Relaxed structures from a DFT study of Pd on Li's site in LiNbO3 (R3c)

They can include metastable forms and reference structures, such as a clean host or a free molecule. Learned potentials proposed many of the starting structures, and made any amorphous part.

A periodic cell (Li15Nb16O48Pd, charge +5, net moment 2 μB), relaxed in HSE06 with forces of up to 0.18 eV/Å left:
80
Lattice="-5.1376 -8.8986 0 -10.2753 0 0 -5.1376 -2.9662 -9.2559" pbc="T T T"
Li -10.277 -3.039 -9.252
Pd -5.14 -2.934 -8.965
Nb -17.79 -10.276 -8.57
Nb -12.941 -10.245 -8.605
Nb -15.413 -6.1 -8.564
Nb -10.267 -5.928 -8.522
O -9.387 -10.618 -7.738
O -9.236 -7.231 -7.666
O -11.916 -6.18 -7.673
O -6.75 -6.102 -7.687
O -9.667 -4.397 -7.658
O -14.782 -4.324 -7.732
O -11.86 -2.775 -7.683
O -6.627 -2.805 -7.728
O -14.45 -10.609 -7.645
O -12.224 -8.855 -7.647
O -17.293 -8.821 -7.619
O -14.415 -7.265 -7.615
Li -10.294 -8.865 -7.041
Li -7.732 -4.458 -7.041
Li -12.791 -4.448 -7.01
Li -15.376 -8.92 -6.801
Nb -12.853 -7.378 -6.202
Nb -7.718 -7.44 -6.207
Nb -10.246 -2.978 -6.205
Nb -5.132 -2.964 -6.074
O -16.012 -10.337 -5.366
O -10.96 -10.334 -5.315
O -13.852 -8.69 -5.339
O -8.73 -8.723 -5.345
O -16.371 -7.634 -5.322
O -11.194 -7.61 -5.306
O -13.467 -5.863 -5.348
O -8.354 -5.879 -5.332
O -11.292 -4.267 -5.322
O -6.103 -4.316 -5.298
O -8.62 -3.207 -5.341
O -13.76 -3.126 -5.279
Li -12.924 -10.383 -4.777
Li -17.927 -10.321 -4.738
Li -15.356 -5.987 -4.664
Li -10.296 -5.901 -4.735
Nb -10.387 -8.806 -3.958
Nb -7.714 -4.598 -3.975
Nb -15.414 -8.907 -3.9
Nb -12.79 -4.4 -3.908
O -6.797 -9.156 -3.048
O -11.951 -9.072 -2.976
O -14.775 -7.403 -3.013
O -9.649 -7.389 -2.995
O -6.708 -5.795 -2.992
O -11.799 -5.738 -3.011
O -9.32 -4.695 -3.01
O -4.168 -4.711 -3.003
O -7.029 -2.979 -3.037
O -12.187 -2.927 -2.96
O -9.265 -1.335 -3.043
O -4.23 -1.334 -3.046
Li -12.846 -7.331 -2.486
Li -10.244 -2.999 -2.494
Li -7.666 -7.457 -2.384
Li -5.119 -3.063 -2.329
Nb -7.625 -1.703 -1.803
Nb -2.836 -1.417 -1.788
Nb -10.27 -5.918 -1.68
Nb -5.064 -5.898 -1.641
O -8.345 -8.851 -0.74
O -6.047 -7.35 -0.656
O -11.284 -7.243 -0.717
O -13.749 -6.222 -0.721
O -8.62 -6.132 -0.722
O -10.889 -4.369 -0.727
O -5.735 -4.44 -0.726
O -3.579 -2.757 -0.732
O -8.778 -2.72 -0.735
O -6.131 -1.707 -0.717
O -13.692 -8.909 -0.633
O -11.191 -1.446 -0.629
Li -7.62 -4.39 -0.009
Li -2.636 -4.377 -0.046

A periodic cell (Li15Nb16O48Pd, charge +4, net moment 1 μB), relaxed in HSE06 with forces of up to 0.14 eV/Å left:
80
Lattice="-5.1376 -8.8986 0 -10.2753 0 0 -5.1376 -2.9662 -9.2559" pbc="T T T"
Li -10.241 -3.029 -9.248
Pd -5.104 -2.941 -8.996
Nb -17.795 -10.339 -8.611
Nb -12.91 -10.252 -8.607
Nb -15.402 -6.104 -8.563
Nb -10.262 -5.925 -8.526
O -9.375 -10.629 -7.753
O -14.757 -4.337 -7.755
O -14.421 -10.601 -7.65
O -12.202 -8.848 -7.656
O -9.239 -7.221 -7.663
O -11.912 -6.166 -7.674
O -6.745 -6.109 -7.698
O -9.65 -4.394 -7.665
O -11.81 -2.769 -7.662
O -6.609 -2.808 -7.747
O -17.338 -8.859 -7.647
O -14.411 -7.275 -7.615
Li -10.265 -8.867 -7.037
Li -7.72 -4.459 -7.008
Li -12.783 -4.433 -7.011
Li -15.4 -8.926 -6.818
Nb -12.842 -7.378 -6.2
Nb -7.72 -7.418 -6.206
Nb -10.24 -2.977 -6.204
Nb -5.123 -2.954 -6.095
O -15.998 -10.333 -5.368
O -8.728 -8.721 -5.355
O -16.351 -7.637 -5.353
O -13.463 -5.861 -5.352
O -10.942 -10.329 -5.332
O -13.829 -8.692 -5.333
O -11.179 -7.595 -5.318
O -8.318 -5.875 -5.332
O -11.274 -4.266 -5.318
O -6.094 -4.295 -5.3
O -8.606 -3.197 -5.348
O -13.747 -3.127 -5.305
Li -12.903 -10.387 -4.675
Li -17.919 -10.316 -4.746
Li -15.372 -5.976 -4.651
Li -10.246 -5.888 -4.729
Nb -10.371 -8.798 -3.966
Nb -15.411 -8.885 -3.907
Nb -7.679 -4.491 -3.921
Nb -12.792 -4.41 -3.901
O -6.802 -9.136 -3.07
O -4.215 -1.331 -3.05
O -11.929 -9.075 -3.008
O -14.787 -7.362 -3.04
O -9.635 -7.382 -3.003
O -6.703 -5.752 -2.988
O -11.818 -5.747 -3.001
O -9.334 -4.699 -3.023
O -4.174 -4.666 -3.02
O -12.171 -2.921 -2.971
O -7.105 -2.915 -3.011
O -9.29 -1.304 -3.023
Li -10.219 -2.993 -2.492
Li -12.89 -7.404 -2.373
Li -7.644 -7.426 -2.399
Li -5.197 -3.009 -2.326
Nb -2.817 -1.421 -1.795
Nb -10.257 -5.912 -1.689
Nb -5.042 -5.877 -1.632
Nb -7.701 -1.539 -1.647
O -13.604 -8.858 -0.685
O -8.321 -8.848 -0.748
O -11.256 -7.25 -0.728
O -6.016 -7.336 -0.68
O -13.733 -6.133 -0.729
O -8.609 -6.134 -0.727
O -10.886 -4.374 -0.725
O -5.736 -4.412 -0.726
O -8.77 -2.762 -0.731
O -3.558 -2.747 -0.728
O -6.111 -1.694 -0.717
O -11.159 -1.444 -0.659
Li -7.616 -4.384 -0.042
Li -2.62 -4.395 -0.022

A periodic cell (Li15Nb16O48Pd, charge +3), relaxed in HSE06 with forces of up to 0.23 eV/Å left:
80
Lattice="-5.1376 -8.8986 0 -10.2753 0 0 -5.1376 -2.9662 -9.2559" pbc="T T T"
Pd -5.132 -2.956 -9.016
Nb -17.825 -10.348 -8.601
Nb -12.925 -10.254 -8.597
Nb -15.464 -6.058 -8.596
Nb -10.269 -5.921 -8.529
O -9.391 -10.623 -7.76
O -14.773 -4.336 -7.76
O -6.643 -2.817 -7.757
O -12.211 -8.845 -7.659
O -9.253 -7.226 -7.663
O -11.91 -6.161 -7.668
O -6.776 -6.145 -7.667
O -9.652 -4.394 -7.662
O -11.827 -2.782 -7.664
O -14.444 -10.592 -7.647
O -17.354 -8.873 -7.642
O -14.424 -7.211 -7.642
Li -10.276 -8.863 -6.999
Li -7.723 -4.463 -7.004
Li -12.807 -4.446 -7.014
Li -15.404 -8.891 -6.845
Nb -12.83 -7.377 -6.196
Nb -7.73 -7.41 -6.197
Nb -10.256 -2.976 -6.198
Nb -5.132 -2.956 -6.116
O -16.02 -10.341 -5.359
O -13.851 -8.694 -5.36
O -8.738 -8.729 -5.358
O -16.363 -7.635 -5.351
O -13.472 -5.854 -5.353
O -10.94 -10.338 -5.325
O -11.206 -7.614 -5.312
O -8.337 -5.881 -5.322
O -11.275 -4.275 -5.322
O -6.107 -4.296 -5.317
O -8.615 -3.19 -5.348
O -13.762 -3.131 -5.315
Li -12.894 -10.363 -4.665
Li -17.943 -10.324 -4.66
Li -15.383 -5.972 -4.665
Li -10.267 -5.922 -4.716
Nb -15.405 -8.887 -3.913
Nb -10.301 -8.872 -3.904
Nb -7.694 -4.473 -3.908
Nb -12.805 -4.416 -3.908
O -6.778 -9.124 -3.061
O -14.781 -7.356 -3.053
O -9.254 -1.304 -3.055
O -11.905 -9.092 -3.001
O -9.637 -7.36 -3.01
O -11.831 -5.753 -3.009
O -6.718 -5.755 -2.993
O -9.343 -4.665 -3.012
O -4.185 -4.664 -3.02
O -12.193 -2.93 -2.996
O -7.076 -2.927 -3.02
O -4.136 -1.288 -3.018
Li -12.88 -7.421 -2.396
Li -7.66 -7.443 -2.39
Li -10.258 -2.908 -2.387
Li -5.128 -2.953 -2.319
Nb -10.268 -5.917 -1.691
Nb -5.065 -5.875 -1.638
Nb -7.7 -1.553 -1.637
Nb -2.635 -1.435 -1.635
O -13.603 -8.88 -0.703
O -8.345 -8.824 -0.743
O -11.274 -7.25 -0.731
O -6.046 -7.333 -0.704
O -13.752 -6.143 -0.731
O -8.624 -6.125 -0.722
O -10.919 -4.391 -0.728
O -5.75 -4.421 -0.716
O -8.726 -2.803 -0.741
O -3.566 -2.758 -0.721
O -6.098 -1.696 -0.71
O -11.168 -1.56 -0.699
Li -7.649 -4.383 -0.015
Li -2.635 -4.417 -0.014
Li -5.111 -0.059 -0.018

A periodic cell (Li15Nb16O48Pd, charge +2, net moment 1 μB), relaxed in HSE06 with forces of up to 0.29 eV/Å left:
80
Lattice="-5.1376 -8.8986 0 -10.2753 0 0 -5.1376 -2.9662 -9.2559" pbc="T T T"
Pd -5.158 -2.975 -9.08
Nb -17.863 -10.36 -8.601
Nb -15.448 -6.045 -8.6
Nb -12.917 -10.332 -8.537
Nb -10.276 -5.925 -8.538
O -9.405 -10.629 -7.78
O -14.789 -4.348 -7.766
O -14.51 -10.57 -7.659
O -17.351 -8.872 -7.659
O -12.222 -8.855 -7.667
O -14.431 -7.229 -7.653
O -9.259 -7.232 -7.671
O -11.915 -6.161 -7.674
O -6.77 -6.144 -7.674
O -9.66 -4.398 -7.664
O -11.854 -2.789 -7.661
O -6.778 -2.79 -7.6
Li -10.276 -8.883 -7.005
Li -12.833 -4.453 -6.99
Li -7.741 -4.471 -6.963
Li -15.419 -8.894 -6.877
Nb -12.834 -7.398 -6.209
Nb -7.721 -7.41 -6.214
Nb -10.272 -2.974 -6.205
Nb -5.152 -2.965 -6.136
O -16.04 -10.345 -5.352
O -13.848 -8.71 -5.36
O -8.724 -8.734 -5.371
O -16.36 -7.635 -5.354
O -13.479 -5.874 -5.364
O -10.918 -10.336 -5.335
O -11.202 -7.617 -5.332
O -8.34 -5.884 -5.34
O -11.286 -4.28 -5.335
O -6.114 -4.306 -5.321
O -13.778 -3.155 -5.339
O -8.641 -3.19 -5.342
Li -17.961 -10.356 -4.662
Li -12.866 -10.372 -4.66
Li -15.393 -5.967 -4.652
Li -10.271 -5.919 -4.683
Nb -15.409 -8.898 -3.909
Nb -10.279 -8.87 -3.922
Nb -7.7 -4.468 -3.907
Nb -12.817 -4.444 -3.908
O -6.777 -9.12 -3.051
O -11.888 -9.114 -3.049
O -14.779 -7.372 -3.049
O -9.628 -7.362 -3.018
O -11.838 -5.762 -3.022
O -6.718 -5.763 -3.006
O -9.345 -4.66 -3.02
O -4.2 -4.676 -3.03
O -12.208 -2.936 -3.015
O -7.058 -2.933 -3.045
O -9.258 -1.309 -3.047
O -4.129 -1.299 -3.03
Li -12.859 -7.449 -2.366
Li -10.271 -2.922 -2.368
Li -7.661 -7.435 -2.339
Li -5.13 -2.969 -2.335
Nb -10.245 -5.926 -1.655
Nb -5.087 -5.901 -1.633
Nb -7.686 -1.534 -1.637
Nb -2.639 -1.452 -1.641
O -13.417 -8.85 -0.777
O -8.35 -8.848 -0.722
O -6.09 -7.323 -0.725
O -11.256 -7.231 -0.715
O -13.764 -6.141 -0.732
O -8.634 -6.135 -0.718
O -10.917 -4.39 -0.736
O -5.757 -4.433 -0.721
O -8.711 -2.794 -0.731
O -3.562 -2.78 -0.729
O -6.062 -1.722 -0.732
O -11.185 -1.602 -0.726
Li -7.663 -4.426 -0.018
Li -2.615 -4.43 -0.023
Li -5.137 -0.047 -0.019

A periodic cell (Li15Nb16O48Pd, charge +1, net moment 2 μB), relaxed in HSE06 with forces of up to 0.14 eV/Å left:
80
Lattice="-5.1376 -8.8986 0 -10.2753 0 0 -5.1376 -2.9662 -9.2559" pbc="T T T"
Pd -5.136 -2.964 -9.161
Nb -17.916 -10.347 -8.554
Nb -12.898 -10.342 -8.554
Nb -15.416 -6.001 -8.554
Nb -10.273 -5.928 -8.543
O -14.498 -10.58 -7.665
O -9.326 -10.563 -7.658
O -12.208 -8.867 -7.664
O -17.321 -8.847 -7.662
O -14.417 -7.267 -7.659
O -9.261 -7.233 -7.669
O -11.911 -6.164 -7.673
O -6.766 -6.141 -7.667
O -14.757 -4.435 -7.656
O -9.654 -4.399 -7.669
O -11.851 -2.788 -7.662
O -6.739 -2.796 -7.651
Li -10.268 -8.879 -6.972
Li -12.824 -4.462 -6.966
Li -7.728 -4.459 -6.967
Li -15.409 -8.902 -6.902
Nb -12.837 -7.413 -6.219
Nb -7.707 -7.406 -6.222
Nb -10.28 -2.969 -6.219
Nb -5.136 -2.966 -6.173
O -16.044 -10.343 -5.354
O -13.844 -8.723 -5.353
O -8.707 -8.72 -5.36
O -13.477 -5.893 -5.36
O -8.339 -5.876 -5.356
O -8.643 -3.176 -5.355
O -10.913 -10.342 -5.342
O -16.352 -7.627 -5.347
O -11.2 -7.627 -5.345
O -11.284 -4.285 -5.35
O -6.128 -4.281 -5.334
O -13.776 -3.168 -5.334
Li -17.97 -10.368 -4.658
Li -12.848 -10.373 -4.661
Li -15.403 -5.943 -4.657
Li -10.271 -5.926 -4.667
Nb -15.41 -8.895 -3.908
Nb -10.273 -8.879 -3.92
Nb -12.827 -4.454 -3.918
Nb -7.717 -4.456 -3.919
O -11.895 -9.115 -3.053
O -6.773 -9.119 -3.043
O -14.782 -7.372 -3.038
O -9.628 -7.371 -3.028
O -11.848 -5.77 -3.026
O -6.717 -5.745 -3.041
O -9.352 -4.656 -3.036
O -4.209 -4.665 -3.049
O -12.216 -2.94 -3.044
O -7.069 -2.921 -3.046
O -9.273 -1.308 -3.034
O -4.135 -1.312 -3.045
Li -12.857 -7.447 -2.339
Li -7.673 -7.414 -2.341
Li -5.139 -2.961 -2.344
Li -10.291 -2.948 -2.349
Nb -10.273 -5.93 -1.623
Nb -5.11 -5.883 -1.634
Nb -7.684 -1.528 -1.635
Nb -2.621 -1.478 -1.633
O -13.412 -8.836 -0.781
O -6.185 -7.197 -0.778
O -11.229 -1.754 -0.77
O -8.342 -8.861 -0.722
O -11.263 -7.237 -0.712
O -13.784 -6.137 -0.714
O -8.651 -6.133 -0.707
O -10.908 -4.417 -0.718
O -5.769 -4.397 -0.733
O -8.703 -2.789 -0.718
O -3.584 -2.795 -0.735
O -6.066 -1.704 -0.729
Li -7.673 -4.444 -0.015
Li -2.591 -4.429 -0.022
Li -5.141 -0.022 -0.02

A periodic cell (Li15Nb16O48Pd, net moment 1 μB), relaxed in HSE06 with forces of up to 0.15 eV/Å left:
80
Lattice="-5.1376 -8.8986 0 -10.2753 0 0 -5.1376 -2.9662 -9.2559" pbc="T T T"
Nb -15.405 -5.965 -8.562
Nb -10.273 -5.926 -8.553
Nb -17.976 -10.367 -8.549
Nb -12.841 -10.42 -8.513
O -14.525 -10.594 -7.681
O -12.203 -8.883 -7.664
O -17.333 -8.846 -7.677
O -14.411 -7.253 -7.667
O -9.262 -7.234 -7.671
O -11.908 -6.165 -7.679
O -6.761 -6.136 -7.668
O -14.78 -4.42 -7.654
O -9.655 -4.41 -7.658
O -9.352 -10.534 -7.638
O -11.878 -2.786 -7.65
O -6.89 -2.787 -7.412
Li -15.408 -8.906 -6.97
Li -10.269 -8.868 -6.95
Li -12.838 -4.457 -6.954
Li -7.753 -4.496 -6.917
Nb -12.838 -7.425 -6.236
Nb -7.691 -7.411 -6.241
Nb -5.159 -2.977 -6.204
Nb -10.279 -2.946 -6.239
O -16.053 -10.337 -5.353
O -13.837 -8.733 -5.359
O -8.692 -8.716 -5.36
O -16.342 -7.625 -5.351
O -11.193 -7.63 -5.363
O -13.476 -5.91 -5.364
O -8.329 -5.874 -5.373
O -11.296 -4.276 -5.362
O -10.879 -10.344 -5.325
O -6.112 -4.296 -5.308
O -13.79 -3.188 -5.346
O -8.674 -3.182 -5.327
Li -17.985 -10.39 -4.666
Li -12.823 -10.38 -4.676
Li -15.402 -5.937 -4.655
Li -10.269 -5.916 -4.658
Nb -15.409 -8.9 -3.91
Nb -10.257 -8.877 -3.93
Nb -12.823 -4.453 -3.936
Nb -7.711 -4.453 -3.918
O -11.885 -9.117 -3.083
O -12.221 -2.933 -3.062
O -7.048 -2.925 -3.055
O -6.767 -9.11 -3.037
O -14.774 -7.379 -3.042
O -9.622 -7.364 -3.03
O -11.85 -5.765 -3.045
O -6.717 -5.759 -3.05
O -9.342 -4.65 -3.039
O -4.211 -4.677 -3.047
O -9.263 -1.307 -3.033
O -4.125 -1.309 -3.045
Li -5.122 -2.964 -2.355
Li -12.824 -7.44 -2.34
Li -7.685 -7.397 -2.318
Li -10.288 -2.956 -2.342
Nb -10.256 -5.925 -1.595
Nb -5.121 -5.888 -1.643
Nb -7.66 -1.512 -1.636
Nb -2.614 -1.484 -1.629
O -13.229 -8.822 -0.798
O -6.27 -7.144 -0.789
O -11.245 -1.796 -0.792
O -8.347 -8.872 -0.697
O -11.25 -7.203 -0.689
O -13.794 -6.144 -0.719
O -8.673 -6.12 -0.682
O -10.908 -4.395 -0.72
O -5.767 -4.404 -0.737
O -8.688 -2.772 -0.711
O -3.572 -2.811 -0.739
O -6.026 -1.724 -0.74
Li -10.289 -8.885 -0.014
Pd -5.195 -8.84 -0.019
Li -7.683 -4.468 -0.01
Li -12.844 -4.448 -0.024

A periodic cell (Li15Nb16O48Pd, charge -1), relaxed in HSE06:
80
Lattice="-5.1376 -8.8986 0 -10.2753 0 0 -5.1376 -2.9662 -9.2559" pbc="T T T"
Nb -10.27 -5.932 -8.559
Nb -17.999 -10.375 -8.518
Nb -12.841 -10.398 -8.516
Nb -15.395 -5.922 -8.518
O -14.495 -10.584 -7.653
O -17.329 -8.857 -7.652
O -14.414 -7.263 -7.65
O -9.263 -7.238 -7.669
O -11.906 -6.163 -7.675
O -9.651 -4.406 -7.669
O -9.322 -10.558 -7.599
O -12.207 -8.873 -7.637
O -6.761 -6.145 -7.64
O -14.755 -4.449 -7.597
O -11.856 -2.788 -7.636
O -6.753 -2.795 -7.593
Li -15.411 -8.899 -6.91
Li -10.271 -8.878 -6.94
Li -12.823 -4.465 -6.942
Li -7.722 -4.463 -6.941
Nb -12.855 -7.422 -6.225
Nb -7.694 -7.42 -6.225
Nb -10.276 -2.952 -6.226
Nb -5.138 -2.966 -6.244
O -8.719 -8.726 -5.36
O -13.47 -5.884 -5.361
O -8.341 -5.896 -5.351
O -8.639 -3.186 -5.35
O -16.026 -10.342 -5.332
O -10.911 -10.348 -5.348
O -13.854 -8.709 -5.331
O -16.358 -7.643 -5.329
O -11.212 -7.625 -5.343
O -11.274 -4.275 -5.348
O -6.136 -4.277 -5.348
O -13.784 -3.174 -5.341
Li -17.973 -10.372 -4.663
Li -12.854 -10.377 -4.658
Li -15.405 -5.942 -4.661
Li -10.273 -5.931 -4.625
Nb -10.277 -8.904 -3.924
Nb -12.844 -4.441 -3.924
Nb -7.697 -4.449 -3.924
Nb -15.413 -8.898 -3.831
O -11.916 -9.127 -3.072
O -6.875 -9.1 -3.139
O -14.717 -7.295 -3.135
O -6.693 -5.76 -3.069
O -12.214 -2.917 -3.068
O -9.238 -1.398 -3.124
O -9.644 -7.389 -3.036
O -11.85 -5.752 -3.037
O -9.331 -4.665 -3.04
O -4.204 -4.635 -3.03
O -7.044 -2.942 -3.026
O -4.161 -1.325 -3.023
Li -12.789 -7.417 -2.333
Li -7.736 -7.369 -2.332
Li -10.296 -3.018 -2.329
Li -5.132 -2.969 -2.3
Nb -10.277 -5.933 -1.576
Nb -5.103 -5.926 -1.632
Nb -7.711 -1.516 -1.628
Nb -2.587 -1.452 -1.63
Pd -15.436 -8.889 -1.032
O -13.261 -8.81 -0.759
O -6.306 -7.066 -0.757
O -8.358 -8.856 -0.706
O -11.246 -7.24 -0.693
O -13.77 -6.132 -0.702
O -8.669 -6.118 -0.682
O -10.921 -4.445 -0.693
O -5.735 -4.4 -0.735
O -8.699 -2.81 -0.706
O -3.588 -2.766 -0.728
O -11.273 -1.921 -0.749
O -6.079 -1.723 -0.726
Li -7.672 -4.467 -0.006
Li -2.565 -4.414 -0.006
Li -5.166 -0.011 -0.006

A periodic cell (Li15Nb16O48Pd, charge +5, net moment 2 μB), relaxed in DD-RSH-CAM with forces of up to 0.17 eV/Å left:
80
Lattice="-5.1376 -8.8986 0 -10.2753 0 0 -5.1376 -2.9662 -9.2559" pbc="T T T"
Li -10.287 -3.041 -9.25
Pd -5.147 -2.918 -8.943
Nb -17.789 -10.264 -8.571
Nb -12.948 -10.25 -8.606
Nb -15.404 -6.1 -8.568
Nb -10.265 -5.927 -8.52
O -9.386 -10.626 -7.735
O -12.247 -8.862 -7.65
O -9.222 -7.205 -7.668
O -11.898 -6.205 -7.672
O -6.728 -6.111 -7.692
O -9.693 -4.398 -7.656
O -14.794 -4.313 -7.735
O -11.856 -2.751 -7.685
O -6.623 -2.794 -7.727
O -14.437 -10.633 -7.639
O -17.312 -8.822 -7.607
O -14.404 -7.242 -7.61
Li -10.299 -8.86 -7.057
Li -7.737 -4.466 -7.053
Li -12.775 -4.443 -7.012
Li -15.373 -8.923 -6.787
Nb -12.858 -7.375 -6.203
Nb -7.718 -7.446 -6.201
Nb -10.246 -2.982 -6.201
Nb -5.134 -2.96 -6.068
O -15.991 -10.336 -5.365
O -10.942 -10.339 -5.31
O -13.861 -8.677 -5.34
O -8.73 -8.7 -5.341
O -16.382 -7.648 -5.317
O -11.209 -7.629 -5.305
O -13.446 -5.873 -5.342
O -8.332 -5.879 -5.332
O -6.108 -4.294 -5.289
O -11.303 -4.243 -5.321
O -8.642 -3.22 -5.333
O -13.778 -3.141 -5.269
Li -12.93 -10.388 -4.811
Li -17.921 -10.32 -4.761
Li -15.349 -5.987 -4.656
Li -10.306 -5.892 -4.747
Nb -10.394 -8.807 -3.954
Nb -7.706 -4.607 -3.974
Nb -15.412 -8.909 -3.902
Nb -12.796 -4.4 -3.905
O -6.781 -9.175 -3.045
O -11.942 -9.087 -2.978
O -14.79 -7.413 -3.008
O -9.677 -7.395 -2.992
O -6.705 -5.787 -2.99
O -11.791 -5.719 -3.009
O -9.31 -4.707 -3.011
O -4.153 -4.735 -3.003
O -7.047 -2.993 -3.025
O -12.211 -2.933 -2.958
O -9.262 -1.318 -3.041
O -4.226 -1.32 -3.044
Li -12.84 -7.317 -2.527
Li -10.245 -3.013 -2.539
Li -7.669 -7.46 -2.394
Li -5.12 -3.091 -2.33
Nb -7.626 -1.715 -1.806
Nb -2.844 -1.408 -1.795
Nb -10.266 -5.915 -1.684
Nb -5.061 -5.91 -1.636
O -8.335 -8.845 -0.751
O -11.293 -7.212 -0.706
O -13.76 -6.23 -0.719
O -8.629 -6.151 -0.718
O -10.86 -4.375 -0.722
O -5.707 -4.448 -0.725
O -8.782 -2.708 -0.737
O -3.59 -2.733 -0.728
O -6.147 -1.728 -0.711
O -13.678 -8.911 -0.625
O -6.043 -7.331 -0.645
O -11.207 -1.449 -0.614
Li -2.632 -4.339 -0.052
Li -7.596 -4.403 -0.004

A periodic cell (Li15Nb16O48Pd, charge +4, net moment 1 μB), relaxed in DD-RSH-CAM with forces of up to 0.11 eV/Å left:
80
Lattice="-5.1376 -8.8986 0 -10.2753 0 0 -5.1376 -2.9662 -9.2559" pbc="T T T"
Li -10.241 -3.035 -9.252
Pd -5.088 -2.922 -8.985
Nb -17.793 -10.333 -8.615
Nb -12.906 -10.258 -8.607
Nb -15.392 -6.102 -8.563
Nb -10.262 -5.926 -8.531
O -9.368 -10.636 -7.754
O -14.772 -4.321 -7.764
O -6.59 -2.802 -7.757
O -12.221 -8.858 -7.656
O -9.228 -7.196 -7.663
O -11.895 -6.185 -7.671
O -6.724 -6.12 -7.699
O -9.674 -4.4 -7.663
O -11.803 -2.747 -7.666
O -14.4 -10.626 -7.65
O -17.364 -8.863 -7.644
O -14.402 -7.254 -7.61
Li -10.266 -8.859 -7.043
Li -7.725 -4.467 -7.01
Li -12.776 -4.431 -7.018
Li -15.401 -8.929 -6.816
Nb -12.847 -7.382 -6.202
Nb -7.72 -7.417 -6.203
Nb -10.241 -2.978 -6.204
Nb -5.123 -2.954 -6.092
O -15.978 -10.336 -5.369
O -16.364 -7.653 -5.354
O -10.923 -10.333 -5.327
O -13.837 -8.677 -5.332
O -8.735 -8.697 -5.349
O -11.195 -7.609 -5.317
O -13.439 -5.871 -5.346
O -8.295 -5.88 -5.327
O -6.101 -4.274 -5.292
O -11.282 -4.244 -5.315
O -8.625 -3.215 -5.342
O -13.764 -3.143 -5.301
Li -17.919 -10.313 -4.763
Li -12.909 -10.392 -4.678
Li -15.37 -5.979 -4.653
Li -10.244 -5.883 -4.74
Nb -10.379 -8.798 -3.963
Nb -15.416 -8.886 -3.908
Nb -7.677 -4.49 -3.913
Nb -12.793 -4.411 -3.899
O -6.792 -9.152 -3.069
O -4.22 -1.316 -3.053
O -11.923 -9.087 -3.009
O -14.807 -7.367 -3.041
O -9.662 -7.384 -3.001
O -11.808 -5.722 -2.995
O -6.697 -5.736 -2.982
O -9.322 -4.714 -3.019
O -4.159 -4.688 -3.018
O -12.195 -2.922 -2.973
O -7.135 -2.922 -3.004
O -9.291 -1.288 -3.022
Li -10.221 -2.999 -2.518
Li -12.893 -7.404 -2.382
Li -7.645 -7.427 -2.411
Li -5.21 -3.016 -2.329
Nb -2.831 -1.415 -1.806
Nb -10.251 -5.91 -1.686
Nb -5.038 -5.885 -1.63
Nb -7.711 -1.534 -1.642
O -8.304 -8.849 -0.757
O -13.59 -8.863 -0.677
O -6.001 -7.324 -0.661
O -11.262 -7.229 -0.724
O -8.617 -6.156 -0.724
O -13.737 -6.142 -0.733
O -10.855 -4.379 -0.716
O -5.712 -4.422 -0.722
O -8.778 -2.746 -0.729
O -3.568 -2.723 -0.73
O -6.132 -1.71 -0.715
O -11.171 -1.446 -0.656
Li -7.604 -4.387 -0.047
Li -2.619 -4.385 -0.028

A periodic cell (Li15Nb16O48Pd, charge +3), relaxed in DD-RSH-CAM with forces of up to 0.17 eV/Å left:
80
Lattice="-5.1376 -8.8986 0 -10.2753 0 0 -5.1376 -2.9662 -9.2559" pbc="T T T"
Pd -5.132 -2.957 -9.003
Nb -17.827 -10.345 -8.612
Nb -12.927 -10.257 -8.608
Nb -15.461 -6.059 -8.607
Nb -10.269 -5.922 -8.53
O -9.39 -10.645 -7.767
O -14.794 -4.327 -7.767
O -6.624 -2.803 -7.764
O -12.233 -8.853 -7.664
O -9.245 -7.204 -7.662
O -11.895 -6.178 -7.666
O -6.757 -6.16 -7.671
O -9.674 -4.398 -7.661
O -11.823 -2.76 -7.668
O -14.423 -10.613 -7.647
O -17.384 -8.882 -7.643
O -14.416 -7.181 -7.642
Li -10.278 -8.858 -7.007
Li -7.726 -4.467 -7.012
Li -12.802 -4.446 -7.021
Li -15.404 -8.89 -6.847
Nb -12.831 -7.377 -6.196
Nb -7.73 -7.411 -6.196
Nb -10.255 -2.976 -6.197
Nb -5.132 -2.956 -6.101
O -16 -10.343 -5.361
O -13.859 -8.676 -5.362
O -8.744 -8.705 -5.353
O -16.375 -7.652 -5.354
O -10.919 -10.342 -5.32
O -11.22 -7.631 -5.311
O -13.448 -5.859 -5.349
O -8.316 -5.885 -5.319
O -11.283 -4.253 -5.32
O -6.115 -4.277 -5.313
O -8.631 -3.208 -5.344
O -13.775 -3.148 -5.31
Li -12.898 -10.365 -4.668
Li -17.941 -10.319 -4.664
Li -15.38 -5.975 -4.668
Li -10.267 -5.922 -4.725
Nb -15.405 -8.887 -3.915
Nb -10.303 -8.872 -3.898
Nb -7.695 -4.474 -3.901
Nb -12.805 -4.417 -3.9
O -6.762 -9.136 -3.06
O -14.8 -7.363 -3.053
O -9.251 -1.284 -3.055
O -11.895 -9.106 -2.997
O -9.662 -7.361 -3.004
O -11.819 -5.731 -3.003
O -6.71 -5.739 -2.989
O -9.33 -4.686 -3.005
O -4.171 -4.684 -3.014
O -12.21 -2.931 -2.992
O -7.101 -2.93 -3.015
O -4.126 -1.266 -3.013
Li -12.881 -7.42 -2.407
Li -7.659 -7.443 -2.401
Li -10.257 -2.906 -2.399
Li -5.128 -2.953 -2.323
Nb -10.268 -5.917 -1.689
Nb -5.061 -5.885 -1.639
Nb -7.711 -1.55 -1.639
Nb -2.628 -1.427 -1.637
O -13.61 -8.891 -0.69
O -8.327 -8.828 -0.745
O -6.034 -7.333 -0.691
O -11.284 -7.23 -0.726
O -13.764 -6.156 -0.733
O -8.637 -6.145 -0.718
O -10.896 -4.392 -0.723
O -5.725 -4.432 -0.714
O -8.731 -2.785 -0.743
O -3.569 -2.732 -0.719
O -6.119 -1.712 -0.709
O -11.175 -1.55 -0.688
Li -7.644 -4.38 -0.024
Li -2.64 -4.415 -0.022
Li -5.111 -0.064 -0.025
